First-principles data

We ran vdW-DF2 on W2LaSi2C [No. 123] and found that its volume is 17.5 Å3/atom.
When Rh3ReAs4 [Pm] is calculated with DFT-r2SCAN, the volume is 15.7 Å3/atom.
We ran MACE-MPA-0 (machine-learned potential) on SnPb4S5 [No. 166] and found that its volume is 26.8 Å3/atom.
We ran DFT-r2SCAN on InAl3Ru2Ag [No. 38] ((001) in-plane biaxial strain of +2.4%) and found that its volume is 15.8 Å3/atom.
We ran DFT-HSE06 on Pb2Sr3Ba3SbGe3 [No. 5] and found that its volume is 34.9 Å3/atom.
We ran MACE-MPA-0 (machine-learned potential) on La2Rh4CuBi3 [P-4m2] (remark: doubtful: it relaxed to a cell whose proportions differ from the given one's by over 8%) and found that its volume is 22.2 Å3/atom.
When TiCaN2 [No. 122] is calculated with DFT-PBEsol, the volume is 14.0 Å3/atom. In the lab, TiCaN2 (Pmmn) shows a volume of 13.41 Å³/atom (293 K, diffraction).
When ordered ZnS0.5Te0.5 [No. 122] is calculated with DFT-r2SCAN, the volume is 23.7 Å3/atom.
We ran DFT-PBEsol on Mo3W2Nb4 [No. 164] ((0001) in-plane biaxial strain of -1%) and found that its volume is 16.1 Å3/atom.
When U2W [I4/mmm] is calculated with HSE03, the volume is 18.6 Å3/atom.
We ran PET-MAD-S 1.6 (machine-learned potential) on φ-In2Ag [No. 140] (ε_[001] = +1.5%, uniaxial) and found that its volume is 22.6 Å3/atom. In experiments on unstrained In2Ag (I4/mcm), the volume is 22.17 Å³/atom (diffraction).
When Sn5Co2Lu4 [No. 12] is calculated with DFT-PBEsol, the volume is 21.5 Å3/atom.
When SnW3V2 [No. 65] is calculated with DFT-r2SCAN, the volume is 15.7 Å3/atom.
When AgSmO3 [No. 221] is calculated with PET-OMat-S (machine-learned potential), the volume is 13.3 Å3/atom.
We ran DFT-PBEsol on SnCdF6 [No. 148] (remark: doubtful) and found that its volume is 15.2 Å3/atom. Experimentally, it has a volume of 15.06 Å³/atom (diffraction).
We ran DFT-PBEsol on TiGd3O [No. 115] (remark: doubtful) and found that its volume is 21.4 Å3/atom.